{"compound": "2H-TaS2", "space_group": "P63/mmc", "system": "Mo substituting for Ta, 1 in 8", "method": "r2SCAN+D3(BJ)", "cell parameter a [Å]": 3.307, "cell parameter along the c axis [Å]": 12.09, "average distance from the dopant site to its 6 nearest neighbors [Å]": 2.438, "relative change in volume per atom [%]": -0.740}
{"compound": "CoPt3Ni2Si6", "space_group": "P4mm", "method": "r2SCAN meta-GGA", "cell parameter a [Å]": 3.291, "cell parameter along the c axis [Å]": 14.44}
{"compound": "VW2CN2", "space_group": "No. 187", "method": "r2SCAN meta-GGA", "cell parameter a [Å]": 2.856, "cell parameter along the c axis [Å]": 8.278, "volumetric mass density [g/cm3]": 13.03, "average nearest-neighbor distance ⟨dNN⟩ [Å]": 2.141, "closest atom–atom distance [Å]": 2.117}
{"compound": "MgAg2TeSe4", "space_group": "Imma", "system": "In substituting for Mg, 1 in 4", "method": "r2SCAN meta-GGA", "cell parameter a [Å]": 7.934, "cell parameter along the b axis [Å]": 8.066, "cell parameter along the c axis [Å]": 11.32, "average distance from the dopant site to its 6 nearest neighbors [Å]": 2.790, "relative change in volume per atom [%]": 1.014}
{"compound": "Mn3Co", "space_group": "No. 123", "system": "Ni at the Co position (NiCo), on 1 of 8 sublattice sites", "method": "r2SCAN meta-GGA", "remark": "doubtful: the cell may not be fully relaxed", "cell parameter a [Å]": 2.966, "cell parameter along the c axis [Å]": 5.827, "average distance from the dopant site to its 8 nearest neighbors [Å]": 2.510, "relative change in volume per atom [%]": -1.990}
{"compound": "Ca2Zn3Al", "space_group": "No. 194", "system": "Au at the Zn position (AuZn), on 1 of 18 sublattice sites", "method": "r2SCAN meta-GGA", "cell parameter a [Å]": 5.609, "cell parameter along the c axis [Å]": 8.753, "average distance from the dopant site to its 12 nearest neighbors [Å]": 3.005, "relative change in volume per atom [%]": 0.040}
{"compound": "Sn2Te2Se", "system": "P at the Se position (PSe) in a sheet, on 1 of 7 sublattice sites", "method": "r2SCAN meta-GGA", "cell parameter a [Å]": 4.177, "geometric thickness (center to center of the outermost atoms) [Å]": 6.819, "average distance from the dopant site to its 6 nearest neighbors [Å]": 2.855, "per-atom area change ΔA/A0 [%]": -0.354}
{"compound": "Hf4CN", "space_group": "Cmmm", "method": "r2SCAN meta-GGA", "cell parameter a [Å]": 7.562, "cell parameter along the b axis [Å]": 7.577, "cell parameter along the c axis [Å]": 3.292, "volumetric mass density [g/cm3]": 13.03, "average nearest-neighbor distance ⟨dNN⟩ [Å]": 2.244, "closest atom–atom distance [Å]": 2.240}
{"compound": "vysotskite (PdS)", "system": "Na at the Pd position (NaPd) (site 1 of 3), doped with 12.5% sodium", "method": "r2SCAN meta-GGA", "cell parameter a [Å]": 6.561, "cell parameter along the c axis [Å]": 6.629, "average distance from the dopant site to its 4 nearest neighbors [Å]": 2.684, "relative change in volume per atom [%]": 2.155}
{"compound": "2H-Ag", "system": "substitutional Sb atom (SbAg), doped with 3.12% antimony", "method": "r2SCAN meta-GGA", "cell parameter a [Å]": 2.904, "cell parameter along the c axis [Å]": 4.786, "average distance from the dopant site to its 12 nearest neighbors [Å]": 2.965, "relative change in volume per atom [%]": 1.185}
{"compound": "γ-GaSe", "space_group": "R3m", "system": "Cr substituting for Ga (site 1 of 2), 1 in 14", "method": "r2SCAN+D3(BJ)", "cell parameter a [Å]": 3.769, "cell parameter along the c axis [Å]": 23.94, "average distance from the dopant site to its 4 nearest neighbors [Å]": 2.452, "relative change in volume per atom [%]": 0.063}
{"compound": "Ag2Cu", "space_group": "No. 156", "system": "Au at the Ag position (AuAg) (site 6 of 6), on 1 of 24 sublattice sites", "method": "r2SCAN meta-GGA", "cell parameter a [Å]": 2.828, "cell parameter along the c axis [Å]": 20.14, "average distance from the dopant site to its 12 nearest neighbors [Å]": 2.819, "relative change in volume per atom [%]": 0.076}
{"compound": "BaSi2", "space_group": "No. 191", "system": "Cs at the Ba position (CsBa), doped with 12.5% cesium", "method": "r2SCAN meta-GGA", "cell parameter a [Å]": 4.101, "cell parameter along the c axis [Å]": 5.251, "average distance from the dopant site to its 12 nearest neighbors [Å]": 3.633, "relative change in volume per atom [%]": 1.808}
{"compound": "In5GaP2As4", "space_group": "No. 156", "method": "r2SCAN meta-GGA", "cell parameter a [Å]": 4.220, "cell parameter along the c axis [Å]": 20.72}
{"compound": "Nb4NiInC2", "space_group": "P-6m2", "method": "r2SCAN meta-GGA", "cell parameter a [Å]": 3.142, "cell parameter along the c axis [Å]": 13.62}
{"compound": "Pt7Cu", "space_group": "Fm-3m", "system": "Hf substituting for Pt (next to 12 Pt), 1 in 28", "method": "r2SCAN meta-GGA", "cell parameter a [Å]": 7.833, "average distance from the dopant site to its 12 nearest neighbors [Å]": 2.760, "relative change in volume per atom [%]": 0.805}
{"compound": "NbRuNiAl", "space_group": "I-4m2", "method": "r2SCAN meta-GGA", "cell parameter a [Å]": 4.020, "cell parameter along the c axis [Å]": 6.930, "volumetric mass density [g/cm3]": 8.294, "average nearest-neighbor distance ⟨dNN⟩ [Å]": 2.654, "closest atom–atom distance [Å]": 2.654}
{"compound": "CrAsSe", "space_group": "Pca21", "method": "r2SCAN meta-GGA", "cell parameter a [Å]": 6.119, "cell parameter along the b axis [Å]": 6.137, "cell parameter along the c axis [Å]": 6.113}
{"compound": "RbAgF3", "space_group": "No. 140", "expt.": "a = 6.339, c = 8.437 Å (tetragonal distorted perovskite, 300 K, powder XRD)", "method": "DFT (PBEsol)", "cell parameter a [Å]": 6.147, "cell parameter along the c axis [Å]": 8.675}
{"compound": "InGaZnO4", "space_group": "R3m", "system": "Cr substituting for In, 1 in 4", "method": "r2SCAN meta-GGA", "cell parameter a [Å]": 3.277, "cell parameter along the c axis [Å]": 25.66, "average distance from the dopant site to its 6 nearest neighbors [Å]": 2.046, "relative change in volume per atom [%]": -2.391}
{"compound": "HfVS2Se2", "space_group": "No. 12", "method": "rVV10", "cell parameter a [Å]": 13.37, "cell parameter along the b axis [Å]": 3.558, "cell parameter along the c axis [Å]": 6.190, "volumetric mass density [g/cm3]": 5.727, "average nearest-neighbor distance ⟨dNN⟩ [Å]": 2.499, "conventional-cell β [deg]": 117.2}
{"compound": "W4AlSe8", "space_group": "No. 216", "method": "r2SCAN meta-GGA", "cell parameter a [Å]": 10.22, "volumetric mass density [g/cm3]": 8.662, "average nearest-neighbor distance ⟨dNN⟩ [Å]": 2.444, "closest atom–atom distance [Å]": 2.403}
{"compound": "BaSrGa4O8", "space_group": "Imm2", "system": "Zn substituting for Ga, 1 in 8", "method": "r2SCAN meta-GGA", "cell parameter a [Å]": 8.395, "cell parameter along the b axis [Å]": 9.312, "cell parameter along the c axis [Å]": 5.274, "average distance from the dopant site to its 4 nearest neighbors [Å]": 1.916, "relative change in volume per atom [%]": 0.389}
{"compound": "IrWO5", "space_group": "No. 38", "system": "F at the O position (FO) (next to 2 Ir and 1 W), on 1 of 20 sublattice sites", "method": "r2SCAN meta-GGA", "cell parameter a [Å]": 3.764, "cell parameter along the b axis [Å]": 3.936, "cell parameter along the c axis [Å]": 12.40, "average distance from the dopant site to its 3 nearest neighbors [Å]": 2.153, "relative change in volume per atom [%]": 0.991}
{"compound": "MnFe2Co9", "space_group": "No. 123", "system": "Ni at the Fe position (NiFe), doped with 25% nickel", "method": "r2SCAN meta-GGA", "cell parameter a [Å]": 2.506, "cell parameter along the c axis [Å]": 21.37, "average distance from the dopant site to its 12 nearest neighbors [Å]": 2.506, "relative change in volume per atom [%]": -0.687}
{"compound": "MgZr2", "space_group": "No. 12", "system": "Na at the Zr position (NaZr), on 1 of 24 sublattice sites", "method": "r2SCAN meta-GGA", "cell parameter a [Å]": 5.601, "cell parameter along the b axis [Å]": 3.223, "cell parameter along the c axis [Å]": 8.044, "average distance from the dopant site to its 12 nearest neighbors [Å]": 3.238, "relative change in volume per atom [%]": 0.099}
{"compound": "Ru3Te8", "space_group": "R-3", "system": "I substituting for Te (3-fold site), 1 in 24", "method": "r2SCAN meta-GGA", "cell parameter a [Å]": 9.347, "cell parameter along the c axis [Å]": 10.92, "average distance from the dopant site to its 3 nearest neighbors [Å]": 2.793, "relative change in volume per atom [%]": 0.276}
{"compound": "Fe6Co2N", "system": "(101) surface slab, thickness t ≈ 8 Å (ordered-cell indices)", "method": "DFT (PBEsol)", "cell parameter a [Å]": 5.508, "cell parameter along the b axis [Å]": 8.290, "average nearest-neighbor distance ⟨dNN⟩ [Å]": 1.988, "geometric thickness (center to center of the outermost atoms) [Å]": 6.780}
{"compound": "BaGeP2", "space_group": "I-42d", "method": "HSE06 hybrid DFT", "cell parameter a [Å]": 7.188, "cell parameter along the c axis [Å]": 8.012, "volumetric mass density [g/cm3]": 4.362, "average nearest-neighbor distance ⟨dNN⟩ [Å]": 2.559, "closest atom–atom distance [Å]": 2.335}
{"compound": "Y3PtPd2In3", "space_group": "No. 189", "method": "r2SCAN meta-GGA", "cell parameter a [Å]": 7.653, "cell parameter along the c axis [Å]": 3.868, "volumetric mass density [g/cm3]": 8.625, "average nearest-neighbor distance ⟨dNN⟩ [Å]": 2.882, "closest atom–atom distance [Å]": 2.779}
{"compound": "Pt2Pd", "space_group": "No. 139", "system": "Co at the Pt position (CoPt), on 1 of 18 sublattice sites", "method": "DFT (PBEsol)", "cell parameter a [Å]": 2.753, "cell parameter along the c axis [Å]": 11.66, "average distance from the dopant site to its 12 nearest neighbors [Å]": 2.718, "relative change in volume per atom [%]": -0.801}
{"compound": "CaSnO3", "space_group": "R-3", "system": "Ir substituting for Sn, 1 in 8", "method": "r2SCAN meta-GGA", "cell parameter a [Å]": 5.495, "cell parameter along the c axis [Å]": 15.24, "relative change in volume per atom [%]": -0.643}